First-principles data

PET-OMat-S (machine-learned potential) run on Ge₃S₂Se in I4/mmm finished: volume = 21.0 Å³/atom
DFT-PBEsol run on Mo-Ga compound MoGa₄ in Immm finished: volume = 17.1 Å³/atom
PW91 run on Na-Zn compound NaZn₂ in P6/mmm finished: volume = 18.6 Å³/atom
DFT-PBE run on Rh finished: volume = 14.0 Å³/atom [experiment: volume = 13.75 Å³/atom (diffraction)]
PET-MAD-S 1.6 (machine-learned potential) run on NbTl₃S₂Se₂ in Fmm2 finished: volume = 30.3 Å³/atom
DFT-PBE run on CoAl in Pmm2, -2.25% uniaxial strain along [001] finished: volume = 12.2 Å³/atom
DFT (LDA) run on Ru-Fe-Pb compound RuFe₃Pb₄ in R3 finished: volume = 17.7 Å³/atom
GFN1-xTB (tight binding) run on ordered In₀.₄Ga₀.₂Al₀.₄P in Cm finished: volume = 23.3 Å³/atom